Simulation summary

We ran TASK on InAs7O12 in P1 and found that its calculated band-gap energy is 3.29 eV. We ran r²SCAN on MgZrCo2 in Fm-3m (+4.5% biaxial strain in the (110) plane, other dimensions held) (remark: doubtful) and found that its total energy per atom referenced to zero strain is 54.15 meV atom⁻¹. We ran r²SCAN on orthorhombic Ti2MoGe6 in No. 21 ((001) biaxial strain, ε = -1%) and found that its calculated band-gap energy is 0.00 eV. When trigonal Al2B6N5P3 in No. 156 is calculated with GGA-PBEsol, the calculated band-gap energy is 0.00 eV. We ran PET-OMat-S (machine-learned potential) on monoclinic ordered Ge2.5Si1.5C3 in No. 8 and found that its heat of formation is 0.43 eV atom⁻¹. We ran r²SCAN on orthorhombic HfNiGa2 in No. 63 and found that its volume per atom is 15.0 Å3/atom. In the lab, HfNiGa2 (I4mm) shows a volume of 15.16 Å³/atom (diffraction). When C10F8 in P21/c (+2.4% uniaxial strain along [010]) is calculated with r²SCAN+D3(BJ), the volume per atom is 12.0 Å3/atom. Experiment gives unstrained C10F8 (P21/c) a volume of 11.76 Å³/atom (100 K, diffraction). When tetragonal Nb2Ag in No. 139 is calculated with MACE-MPA-0 (machine-learned potential) (remark: without LO-TO splitting), the maximum zone-center phonon frequency (no LO-TO splitting) is 158 cm⁻¹.